Calculated properties

KMgAsCl6 (space group P312) was studied in PET-MAD-S 1.6 (machine-learned potential), where its V/N equals 28.1 Å3/atom.

Within DFT (PBEsol), TaIrRhZn (space group I-4m2) is found to have a V/N of 14.5 Å3/atom.

InGaBP3 (space group P63mc) was studied in GAM, where its V/N equals 19.3 Å3/atom.

RbScS2 (space group P-3m1) was studied in PET-OMAD-S (machine-learned potential), where its V/N equals 23.7 Å3/atom. Measurements on RbScS2 (R-3m) find a volume of 23.98 Å³/atom (293 K, diffraction).

Ti4O (space group Pm-3m) was studied in SCAN, where its V/N equals 14.2 Å3/atom.

Within DFT (r2SCAN), Y2InN (space group P63/mmc) is found to have a V/N of 21.2 Å3/atom.

Within DFT (r2SCAN), Mo2ZrCN2 (space group I4/mmm) is found to have a V/N of 11.0 Å3/atom.

ScHfPtPd (space group F-43m) was studied in r2SCAN+D3(BJ)-ATM, where its V/N equals 17.8 Å3/atom.

Ca2SnSe2S (space group Imm2) was studied in rSCAN, where its V/N equals 25.8 Å3/atom.

Mg2PbGeAs4 (space group I-4) was studied in r2SCAN+D3(BJ), where its V/N equals 26.5 Å3/atom.

Within HISS, AlPt2In (space group Cmcm) is found to have a V/N of 17.1 Å3/atom.

Within hybrid DFT (HSE06), B7P2As3Sb2 (space group R3m) is found to have a V/N of 14.2 Å3/atom.

Hg2Zn2SeTe3 (space group P-4m2) was studied in hybrid DFT (HSE06), where its V/N equals 30.4 Å3/atom.

Within MACE-MPA-0 (machine-learned potential), YRu2SiP (space group I4mm) is found to have a V/N of 16.4 Å3/atom.

GeSi7 (space group P-4m2) (+3% biaxial strain in the (001) plane) was studied in Tersoff (force field), where its V/N equals 20.9 Å3/atom.

AgMnCdAlO4 (space group I-4) was studied in PET-OMat-S (machine-learned potential), where its V/N equals 14.2 Å3/atom.

Within PBEsol+D3(BJ), antimony tribromide (space group P-1) (remark: doubtful) is found to have a V/N of 29.7 Å3/atom. In the lab, SbBr3 (P212121) shows a volume of 34.39 Å³/atom (diffraction).

Within MACE-MPA-0 (machine-learned potential), chalcopyrite cadmium tin phosphide is found to have a V/N of 26.3 Å3/atom.

dimanganese arsenide (space group P4/nmm) (+1% uniaxial strain along [100]) was studied in DFT (r2SCAN), where its V/N equals 15.7 Å3/atom. When unstrained Mn2As (P4/nmm) is measured, the volume is 14.86 Å³/atom (diffraction).

Within DFT (PBEsol), MgLaPdSi2 (space group I-4m2) is found to have a V/N of 18.8 Å3/atom.

Within DFT (PBEsol), BaSrICl3 (space group R3m) is found to have a V/N of 33.8 Å3/atom.

Tl3Ga3SeS2Te3 (space group P1) (at 3 GPa) was studied in r2SCAN+D3(BJ), where its V/N equals 24.9 Å3/atom.

MgLaYAl (space group F-43m) was studied in PET-MAD-S 1.6 (machine-learned potential), where its V/N equals 27.2 Å3/atom.

Within DFT (r2SCAN), VTaNb (space group P3m1) is found to have a V/N of 16.6 Å3/atom.